GaSe, sheet by DFT-LDA → IP 5.84 eV
rutile O₂Ti (P4₂/mnm), (110) facet, 13.0 Å thick film by r²SCAN+rVV10 → IP 7.80 eV; vs expt.: ionisation energy = 8.2 eV ((110) face)
zinc-blende HgSe (F-43m), (110) surface, 6.6 Å film by HSE → IP 5.76 eV; vs expt.: HgSe (F-43m): ionisation energy = 5.8 eV (photoelectric threshold)
tetragonal CuRbTe (P4/nmm), (100) facet, 11.8 Å thick film by HSEsol → IP 3.52 eV
wurtzite AlP (P6₃mc), (10-10) facet, 10.0 Å thick film by GGA-PBEsol → IP 5.71 eV
rhombohedral GeSb₂Se₄ (R3m), sheet, thickness 1 layer by rev-vdW-DF2 (remark: doubtful) → IP 5.03 eV
trigonal C₂K₂Pt (P-3m1), (11-20) facet, 10.2 Å thick film by TPSS → IP 2.12 eV
rhombohedral HgSeTeZn (R3m), (11-20) facet, 8.6 Å thick film by GGA-PBEsol → IP 5.30 eV
K4ZnP2 (R-3m), (11-20) surface, 5.7 Å film by HSE06@PBE → IP 2.55 eV
Janus SnSSe (P3m1), sheet, 3 layers by PBE+D3(BJ) (remark: doubtful) → IP 5.65 eV
InGaSe2 (Pmn21), sheet, 2 layers by r²SCAN+D4 → IP 5.83 eV
orthorhombic CdHgTe₂ (Pmc2₁), (110) facet, 11.9 Å thick film by r²SCAN → IP 5.31 eV